Simulation summary

NaBeSb (space group P-6m2)
functional: DFT-PBEsol
volume: 23.3 Å³/atom
lab value: NaBeSb (P63/mmc): volume = 23.10 Å³/atom (diffraction)

LiO3 (space group Imm2)
functional: DFT-PBEsol
volume: 9.4 Å³/atom
lab value: volume = 9.78 Å³/atom (diffraction)

Zr2AuCd (space group P4mm, No. 99)
functional: DFT-PBEsol
phonon-limited resistivity at 300 K: 27.1 μΩ cm

BaSr2InO (space group P4/mmm)
functional: DFT-PBEsol
volume: 28.7 Å³/atom

Sn3GeO8 (space group Pmmm, No. 47)
functional: rigid-ion Morse (force field)
remark: without LO-TO splitting
highest zone-center phonon frequency: 904 cm-1

LaY2AlC (space group P4/mmm)
functional: DFT-r2SCAN
density of states within about 0.4 eV of the Fermi level: 0.458 states/eV per atom
shear modulus (Hill average): 54.48 GPa
Young's modulus (Hill average): 130.3 GPa
highest zone-centre vibration of the computed cell: 462.7 cm⁻¹
Poisson's ratio (Hill average): 0.196
longitudinal speed of sound in a polycrystal: 5.536 km/s

tetragonal barium peroxide (space group I4/mmm, No. 139), -4.5% isotropic strain within the (110) plane
functional: DFT-PBEsol
lowest optical phonon at the zone centre (negative if imaginary): 97.60 cm⁻¹

PbZn3Se4 (space group P-43m)
functional: DFT-PBEsol
volume: 26.0 Å³/atom